β-Ag8SnSe6 (geometry: r2SCAN) was studied in G0W0 from r²SCAN (remark: it relaxed far from the starting structure), where its computed energy gap equals 0.90 eV. As measured, Ag8SnSe6 (Pmn21) has a band gap of 0.82 eV.
A substitutional carbon impurity at the oxygen site (C_O) in BaSi6ON8 [Imm2, no. 44] (under the most favorable growth conditions for the defect) was studied in r²SCAN with HSE06 band edges, where its E_f(q = +2, E_F = E_VBM) equals -0.49 eV.
LaMnCuGe2 [I-4m2] was studied in r²SCAN + SOC, where its local orbital moment on La for spin quantisation along the c axis equals -0.003 μ_B, its local orbital moment on Mn for spin quantisation along the c axis equals 0.009 μ_B, its orbital contribution to the La magnetic moment with spins oriented along the a axis equals 0.000 μ_B and its orbital contribution to the Mn magnetic moment with spins oriented along the a axis equals 0.009 μ_B.
Within r2SCAN meta-GGA, the 197Au Mössbauer spectrum of BaSr2Au6 [P6/mmm] is found to have an Au quadrupole splitting of 2.88 mm/s, an electric field gradient V_zz at Au of 27.0 ×10²¹ V/m² and an electric field gradient asymmetry η at the gold nucleus of 0.18.
Within HSE06 hybrid DFT, Ba3YPd2O9 [P63/mmc, no. 194] is found to have a computed energy gap of 0.23 eV.
Within r2SCAN meta-GGA, Hf2Pt2Cu2InAl [P-4m2] is found to have an electric field gradient V_zz at Pt of 6.27 ×10²¹ V/m² and an electric field gradient asymmetry η at the platinum nucleus of 0.63.
Within DFT-LDA, columbite CoNb2O6 is found to have a spin moment of cobalt of 0.60 μ_B.
Within r²SCAN + SOC, rhombohedral Y2Fe17 is found to have a local orbital moment on Y for spin quantisation along the c axis of -0.009 μ_B and an orbital contribution to the Y magnetic moment with spins oriented along the a axis of -0.007 μ_B.